First-principles data

Q: What does DFT-PBE give for ZnMg$_{3}$O$_{4}$ (space group I4/mmm, No. 139)?
A: The energy relative to the P4/mmm order is -2.873 meV/atom.

Q: What does DFT (LDA) give for Rb$_{2}$GeSe$_{3}$ (space group C2/m, No. 12)?
A: The hole mass (harmonic mean over directions) is 1.407 m_e.

Task: estimate the PBE+U result for VCa$_{2}$Si$_{2}$O$_{8}$ (space group P4bm, No. 100).
Answer: volume 13 Å³ per atom

Q: What does DFT-PBEsol give for CrNb$_{3}$Ti$_{2}$N$_{6}$ (space group P3m1, No. 156)?
A: The density of states within about 0.4 eV of the Fermi level is 0.431 states/eV per atom, the spin polarisation near the Fermi level is -0.33 % and the largest spin moment on one atom is 2.180 μB.

Q: What does rigid-ion Morse (force field) give for Zn$_{5}$Mg$_{3}$O$_{8}$ (space group P3m1, No. 156) (+2% biaxial strain parallel to (11$\bar{2}$0))?
A: The energy relative to the unstrained cell is 4.522 meV/atom and the mean in-plane stress, positive in tension is 3.220 GPa.

Measurements on C (Fd-3m) find a volume of 5.67 Å³/atom (diffraction).
Task: estimate the DFT (LDA) result for 4H diamond (C) (space group P6$_{3}$/mmc, No. 194).
Answer: volume 6 Å³ per atom

Task: estimate the DFT-PBE result for rock-salt SrTe (space group Fm-3m).
Answer: volume 38 Å³ per atom

Q: What does DFT-PBEsol give for pyrochlore Hf$_{2}$Lu$_{2}$O$_{7}$ (space group Fd$\bar{3}$m, No. 227) (remark: without LO-TO splitting)?
A: The highest zone-center phonon frequency is 795 cm⁻¹.

Q: What does DFT-PBEsol give for TeSiO$_{4}$ (space group Cmmm, No. 65)?
A: The lowest optical phonon at the zone centre (negative if imaginary) is 91.89 cm⁻¹.

Task: estimate the RPBE result for HfBa$_{3}$O$_{5}$ (space group I4/mcm, No. 140).
Answer: calculated band gap 2.8 eV

In the lab, unstrained GaAs (F-43m) shows a highest zone-centre phonon of 268.2 cm⁻¹ (far-infrared ellipsometry).
Q: What does DFT-PBEsol give for zinc-blende GaAs (space group F$\bar{4}$3m, No. 216) (+3% biaxial strain parallel to (001)) (remark: without LO-TO splitting)?
A: The highest zone-center phonon frequency is 251 cm⁻¹.

Task: estimate the DFT-PBEsol result for a 2D slab of NbSSe.
Answer: formation energy -1.0 eV per atom

Q: What does DFT-PBEsol give for HfNbCrN$_{3}$ (space group P3m1, No. 156) (remark: not the ground state)?
A: The formation energy is -1.2 eV per atom.

Task: estimate the DFT (LDA) result for Al$_{2}$MgCGe (space group P3m1, No. 156) (-1.2% [0001] uniaxial strain).
Answer: volume 15 Å³ per atom

Q: What does DFT (LDA) give for ThCr2Si2-type Pd$_{2}$LaAs$_{2}$ (-1% biaxial strain parallel to (001))?
A: The strain normal to the (001) plane is 1.266 %.

Q: What does SevenNet-0+D3(BJ) (machine-learned potential) give for cuprite Cu$_{2}$O (+2.4% equibiaxial strain in (111), other strain components zero)?
A: The energy relative to the unstrained cell is 9.871 meV/atom and the mean in-plane stress, positive in tension is 4.940 GPa.

Q: What does PET-OMat-S (machine-learned potential) give for Pt$_{2}$MoSi$_{3}$ (space group Pmc2$_{1}$, No. 26) (+2% [100] uniaxial strain)?
A: The energy relative to the unstrained cell is 3.389 meV/atom and the uniaxial stress, positive in tension is 3.699 GPa.

Task: estimate the DFT-PBEsol result for SnGe$_{2}$SiO$_{8}$ (space group Cmmm, No. 65).
Answer: hole mass (harmonic mean over directions) 1.380 m_e, shear modulus (Hill average) 130.2 GPa, Young's modulus (Hill average) 328.5 GPa, Poisson's ratio (Hill average) 0.261 and longitudinal speed of sound in a polycrystal 8.189 km/s

Task: estimate the rev-vdW-DF2 result for Ge$_{2}$Sb$_{4}$Se$_{3}$Te$_{5}$ (space group R3m, No. 160) (+0.75% biaxial strain parallel to (0001)).
Answer: energy relative to the unstrained cell 0.732 meV/atom and mean in-plane stress, positive in tension 0.550 GPa

Experimentally, HfO2 (monoclinic, P21/c) at ambient pressure has a highest zone-centre phonon of 774 cm⁻¹ (highest Raman-active mode, Raman spectroscopy).
Task: estimate the DFT (LDA) result for HfO$_{2}$ (space group P4$_{2}$/nmc, No. 137) (at 6 GPa) (remark: without LO-TO splitting).
Answer: highest zone-center phonon frequency 709 cm⁻¹

Task: estimate the PET-OMat-S (machine-learned potential) result for Zn$_{3}$BeTe$_{4}$ (space group P3m1, No. 156) (under +1.8% shear between [1$\bar{1}$00] and [0001]) (remark: without LO-TO splitting).
Answer: highest zone-center phonon frequency 450 cm⁻¹

Q: What does DFT-PBEsol give for HfNb (space group Cm)?
A: The mean distance from the Nb site to its 12 nearest neighbours is 3.030 Å.

Experiment gives Mg3B2O6 (Pnnm) a = 4.497, b = 5.398, c = 8.416 Å (diffraction, on the paper's own axes). Experiment gives unstrained Mg3B2O6 (kotoite, Pnnm) a density of 3.11 g/cm³.
Q: What does DFT-PBEsol give for Mg3B2O6 (space group Pnnm) (-1.5% biaxial strain in the (010) plane)?
A: The lattice constant a is 4.435 Å, the lattice constant b is 5.428 Å, the lattice constant c is 8.299 Å, the density is 3.167 g/cm³, the mean distance to the nearest neighbour is 1.564 Å and the shortest distance from B to its first shell of neighbours is 1.376 Å.

Q: What does DFT-PBEsol give for Sn (space group P4/nmm, No. 129) (-2% [001] uniaxial strain)?
A: The density of states within about 0.4 eV of the Fermi level is 0.569 states/eV per atom, the highest zone-centre vibration of the computed cell is 127.2 cm⁻¹, the energy relative to the unstrained cell is 15.41 meV/atom and the uniaxial stress, positive in tension is 1.681 GPa.

Task: estimate the DFT-PBE result for wurtzite CdTe (at 1.5 GPa).
Answer: lowest optical phonon at the zone centre (negative if imaginary) 24.94 cm⁻¹

Q: What does r2SCAN+D3(BJ) give for Janus SnSSe (space group P3m1)?
A: The volume is 25 Å³ per atom.

Task: estimate the DFT-PBEsol result for Sn$_{3}$PbSe$_{8}$ (space group Cmmm, No. 65).
Answer: formation energy -0.1 eV per atom

Q: What does GFN1-xTB (tight binding) give for BN (space group P6$_{3}$/mmc, No. 194) (optimized from the NiAs prototype)?
A: The energy relative to the wurtzite structure is 1956 meV/atom.

As measured, unstrained Sb2Te3 (R-3m) has a volume of 31.97 Å³/atom (302 K, diffraction).
Task: estimate the PET-MAD-S 1.6+D3(BJ) (machine-learned potential) result for Sb$_{2}$Te$_{3}$ (space group R$\bar{3}$m, No. 166) (+0.5% biaxial strain parallel to (0001)).
Answer: volume 33 Å³ per atom

Task: estimate the DFT-PBE result for Si$_{7}$C$_{4}$Ge$_{3}$ (space group R3m, No. 160).
Answer: formation energy 0.3 eV per atom

Q: What does DFT-PBE give for LiRuZn2 (space group Fm-3m)?
A: The volume is 14 Å³ per atom.

Q: What does DFT (LDA) give for AlGaSc$_{2}$O$_{6}$ (space group Cm, No. 8) (in the unit cell of In$_{2}$GaAlO$_{6}$)?
A: The mean electron effective mass is 0.50 electron masses.